{"formula": "Hf2Ti4C3S3", "sg": "C2/c, No. 15", "xc": "DFT-r2SCAN", "V/N [Å3/atom]": 13.3}
{"formula": "TbMo6Se8", "sg": "R-3, No. 148", "xc": "DFT-r2SCAN", "V/N [Å3/atom]": 20.6}
{"formula": "Ni(BrO4)2·6H2O", "sg": "P-3", "xc": "r2SCAN+rVV10", "V/N [Å3/atom]": 8.9, "observed": "volume = 9.55 Å³/atom (diffraction)"}
{"formula": "TlNbTeO6", "sg": "Ima2, No. 46", "xc": "DFT-r2SCAN", "V/N [Å3/atom]": 15.3}